Computed values

According to PBEsol, Y4CGe2 (I4/mmm) has an E_f of -0.72 eV per atom. At the AM05 level, Cr7Sn (Pm-3, #200) (at the lattice parameters of Cr7Ge) shows a D(E) averaged from about 0.2 eV below to about 0.2 eV above EF of 0.870 states/eV per atom. According to HSE06, LuGe3 (Cmcm, #63) has a calculated band gap of 0.00 eV. At the r²SCAN+SOC level, AgPd2Zn (Fm-3m) (started as Fm-3m) shows an average volume per atom of 15.0 Å³/atom. At the WC level, CsKH2I4 (I422, #97) shows a conduction-band effective mass of 0.32 m₀. According to SCAN+rVV10, Mg4Ni3In (P4/mmm, #123) (at the lattice parameters of Mg4Pd3In) has a D(E) averaged from about 0.2 eV below to about 0.2 eV above EF of 0.552 states/eV per atom. At the PBEsol+SOC level, Sc6Ru4FeCo (P4/mmm, #123) (+2% uniaxial deformation along [100]) shows a D(E) averaged from about 0.4 eV below to about 0.4 eV above EF of 0.900 states/eV per atom, a maximum local spin moment of 1.784 μB and a maximum on-site orbital magnetic moment (absolute value) of 0.082 μB. At the r²SCAN level, Ag2CoGeSe4 (Pmn2_1, #31) (remark: not the ground state) shows an average volume per atom of 24.4 Å³/atom. At the HISS level, Cu3FeS4 (I-42m, #121) shows a maximum local spin moment of 3.663 μB. According to HSE06, RbAu2PSe4 (I222, #23) ((001) biaxial strain, ε = +2.25%) has a calculated minimum direct energy gap of 2.350 eV, a hole eff. mass (directional harmonic avg.) of 0.734 m₀, a strain energy of 3.675 meV/atom and a mean in-plane normal stress in the tension-positive convention of 0.840 GPa. Experimentally, TaS2 (Fmm2) has a volume of 35.06 Å³/atom (diffraction). According to r²SCAN+D3(BJ), 4Hb-tantalum disulfide (P6_3/mmc, #194) has an average volume per atom of 19.2 Å³/atom. According to SOGGA11, Ca2SnSiP4 (I-4, #82) (remark: doubtful: it relaxed to a cell whose proportions differ from the given one's by over 8%) has a hole eff. mass (directional harmonic avg.) of 0.357 m₀. According to optB88-vdW, Ta3Cu (Cmmm) (at 8 GPa) has a D(E) averaged from about 0.2 eV below to about 0.2 eV above EF of 0.779 states/eV per atom and an average band velocity magnitude at EF of 4.429 10⁵ m/s. At the PBEsol level, WAu4 (I4/m, #87) (+2% uniaxial deformation along [100]) shows an average volume per atom of 16.8 Å³/atom. At the PBEsol level, CaAlBSnO6 (R3) (remark: doubtful) shows a hole eff. mass (directional harmonic avg.) of 1.680 m₀. According to PBEsol, potassium hexafluorozirconate (P-62m, #189) (at the lattice parameters of K2UF6) has an elastic stiffness constant C33 of 83.26 GPa, an elastic stiffness constant C44 of 11.03 GPa, a VRH Poisson's ratio of 0.265, a vL (polycrystal) of 3.931 km s⁻¹, an isotropic aggregate VS of 2.224 km s⁻¹ and a Debye temperature ΘD from the average sound velocity of 297.3 K.